formula	space group	system	method	remark	result	measured
PbHfO<sub>3</sub>	R3m, no. 160	-	LDA	-	atomic volume 13.8 Å³/atom	PbHfO3 (Pbam): volume = 13.97 Å³/atom (diffraction)
A-La<sub>2</sub>O<sub>3</sub>	-	-	r2SCAN+D3(BJ)	-	atomic volume 16.3 Å³/atom	La2O3 (Ia-3): volume = 18.62 Å³/atom (diffraction)
TaW<sub>3</sub>Mo<sub>2</sub>N<sub>6</sub>	P3m1, no. 156	-1.6% equibiaxial strain in (0001)	PET-OMat-S (machine-learned potential)	-	strain energy 9.539 meV per atom; average in-plane stress (tensile positive) -9.557 GPa	-
TiSi<sub>2</sub>C<sub>3</sub>	P3m1, no. 156	-1.5% equibiaxial strain in (0001)	PBEsol	-	atomic volume 11.0 Å³/atom	-
CSi3O8	C2	-	SevenNet-l3i5+D3(BJ) (machine-learned potential)	-	atomic volume 11.7 Å³/atom	-
monoclinic PbGe₃SeSTe₂	Pm	-	PET-OMat-S (machine-learned potential)	-	atomic volume 27.5 Å³/atom	-
BaPd<sub>2</sub>P<sub>2</sub>	P4/mmm, no. 123	same cell size and shape as BaPd<sub>2</sub>As<sub>2</sub>	LAK	-	calculated energy gap 0.00 eV	-
CsCl-type RbI	Pm-3m, no. 221	same cell size and shape as KI	PBEsol	without LO-TO splitting	maximum zone-center phonon frequency (no LO-TO splitting) 80 cm-1	RbI (Fm-3m): highest zone-centre phonon = 76 cm⁻¹ (film, far-infrared transmission)
Sn<sub>2</sub>Cd<sub>2</sub>Se<sub>3</sub>Te	Pmmm, no. 47	+0.75% equibiaxial strain in (001)	PET-OMAD-S (machine-learned potential)	-	atomic volume 25.6 Å³/atom	-
NaCuGa<sub>2</sub>O<sub>4</sub>	P-6m2, no. 187	-	PBEsol	-	calculated energy gap 0.00 eV	-
rutile-type CoF<sub>2</sub>	-	-	SevenNet-0 (machine-learned potential)	-	atomic volume 12.1 Å³/atom	volume = 11.68 Å³/atom (293 K, diffraction)
ordered Si<sub>0.5</sub>Ge<sub>0.5</sub>	P-6m2, no. 187	-	PBE0	-	calculated smallest direct gap 1.835 eV	-
SnSi<sub>4</sub>C	Cm, no. 8	-2.25% equibiaxial strain in (010)	PBE	-	unit-cell edge length a 10.08 angstrom; lattice parameter b 3.768 angstrom; cell parameter along the c axis 12.24 angstrom; density ρ 3.471 g/cm^3; mean distance to the closest neighbouring atom 2.119 angstrom; minimum first-shell distance around Si 1.855 angstrom	-
TiCoAl<sub>2</sub>	P4/mmm, no. 123	-	PBE	-	formation energy -0.49 eV per atom	-
HfVS<sub>4</sub>	-	two-dimensional crystal, uniaxially strained in-plane by +1.6%, normal to a shortest lattice vector	PBE	-	magnetization M 0.17 μ_B/atom	-
ordered Ga<sub>0.5</sub>Al<sub>0.5</sub>Sb	P-4m2, no. 115	-	PBEsol	-	atomic volume 29.7 Å³/atom	-